| Crystal | Space group | System | Theory | Result | experiment |
|---|---|---|---|---|---|
| PdK2H5 | I4/mmm, tetragonal | - | r2SCAN+rVV10 | average volume per atom 15.7 Å3/atom | - |
| ZrScN2 | P4/mmm, tetragonal | - | anisotropic Eliashberg theory in PBEsol | T_c obtained by solving the anisotropic Eliashberg equations 1.2 K | - |
| Tl3HgF3 | Cm | - | optB86b-vdW | calculated density 9.17 g/cm^3 | - |
| rhombohedral sodium niobate | R3c, rhombohedral | - | r2SCAN, for one domain at 0 K | unsigned longitudinal piezoelectric modulus d in the c direction 15.8 pC/N | - |
| Al2BeSi2 | I-42d, tetragonal | - | DFT (PBE) | calculated density 2.12 g/cm^3; decomposition energy (negative if stable) 215 meV atom⁻¹; cohesion energy 3.73 eV per atom; density of states at the Fermi energy 0.14 per eV per atom | - |
| MgIn2Se4 (magnesium indium selenide) | R-3m, rhombohedral | start: r²SCAN | GW (G₀W₀@r2SCAN) | theoretical band-gap energy 1.74 eV | - |
| SbOCl (antimony oxychloride) | P4/nmm, tetragonal | - | r2SCAN meta-GGA | average volume per atom 18.4 Å3/atom | SbOCl (P21/c): volume 22.66 Å³/atom (diffraction) |
| PtMnCaGe2 | P4/nmm, tetragonal | - | r2SCAN, from the Fermi surface | directionally averaged Drude plasma energy 3.75 eV | - |
| Zr2N2ICl | Pmm2, orthorhombic | - | r2SCAN+rVV10 | conduction-band density of states effective mass 1.38 m_0; m*_e along the lightest axis 0.33 m_0; CB to CB+1 separation ΔE at the CBM k-point 1.37 eV; hole density-of-states effective mass 3.38 m_0; hole effective mass in the lightest direction 0.19 m_0; largest principal effective mass of holes 47.94 m_0 | - |
| NaHTeO3 | P-1, triclinic | - | HSE06, of the electrons alone, at long wavelengths | birefringence magnitude 0.105; refractive index 1.607 | - |
| Ca2InS2Br3 | C2/m | - | r2SCAN meta-GGA | net magnetization 0.00 Bohr magnetons per atom | - |
| PtS2 (platinum disulfide) | Pnnm, orthorhombic | temperature: 300 | Boltzmann equation in PET-MAD, on a structure that the potential relaxed and DFT didn't | average phonon thermal conductivity at room temperature from Boltzmann transport with an ML potential 11.01 W/(m K); BTE-calculated κ_latt in the direction of easiest heat flow at room temperature (ML interatomic potential) 16.45 W/(m K); lowest directional lattice thermal conductivity at room temperature from the Boltzmann transport equation with a machine-learning interatomic potential 7.15 W/(m K); κ_ph anisotropy ratio (max/min, 300 K, MLFF + BTE) 2.30; isotropic average of κ_l at room temperature in the absence of isotopic disorder (MLFF-based Boltzmann transport calculation) 11.11 W/(m K); mean relative phonon linewidth at room temperature (BTE, machine-learning potential) 1.2 % | PtS2 (P-3m1): thermal conductivity 85.6 W/(m K) (film, 4 nm, in the basal plane, 295 K, optothermal Raman) |
| Na2S (sodium sulfide) | P63mc, hexagonal | - | r2SCAN+rVV10 | static dielectric constant κ 9.3 | Na2S (Fm-3m): static permittivity 5 |
| Ca2Rh3Si | R-3m | - | r2SCAN meta-GGA | E_form -0.74 eV per atom | - |
| PtLa | Pnma, orthorhombic | - | PET-MAD, Reuss's bound at 300 K (on a structure that the potential relaxed and DFT didn't) | Reuss bulk modulus at room temperature from a machine-learning interatomic potential 84 GPa | - |
| PtPdLi2 | P-6m2, hexagonal | - | r2SCAN meta-GGA | flat-surface solar absorptance 37 %; plasmonic quality factor −ε_1/ε_2 at 633 nm 0.80; optical reflectance for 633 nm light 59 %; visible light transmission (VLT) at 10 nm film thickness 51 % | - |